Formula & Space group & experiment & Functional & V/N [Å³/atom] \\
\hline
γ-CuTi-type AgTi & - & AgTi (P4/mmm): volume 17.17 Å³/atom (diffraction) & r2SCANh & 17 \\
iron digermanide (FeGe$_{2}$) & I4/mcm & - & r2SCAN0 & 15 \\
orthorhombic calcium dichloride & Pnnm & volume 28.09 Å³/atom (diffraction) & RPBE & 31 \\
NaCl-type calcium monoselenide & - & - & HSE06 & 26 \\
Ge$_{3}$NaP$_{3}$ & Pmc2$_{1}$ & volume 22.51 Å³/atom (93 K, diffraction) & r2SCAN+D4 & 22 \\
C$_{2}$NiY & Amm2 & - & r2SCAN+D4 & 12 \\
BaFeSi4O10 & P4/ncc & volume 14.19 Å³/atom (diffraction) & BEEF-vdW & 15 \\
cerium tetraboride (CeB$_{4}$) & P4/mbm & volume 10.62 Å³/atom (diffraction) & HSE06+D3 & 10 \\
monoclinic sodium metathioantimonite & C2/c & NaSbS2 (P-1): volume 23.95 Å³/atom (diffraction) & PBE & 25 \\
xenotime YPO4 & I41/amd & volume 11.90 Å³/atom (diffraction) & revTPSS & 12 \\
monoclinic CuMnO$_{2}$ & - & volume 11.38 Å³/atom (diffraction) & B3LYP & 12 \\
LuPrSe$_{3}$ & Cmcm & volume 25.67 Å³/atom (193 K, diffraction) & MS2 & 26 \\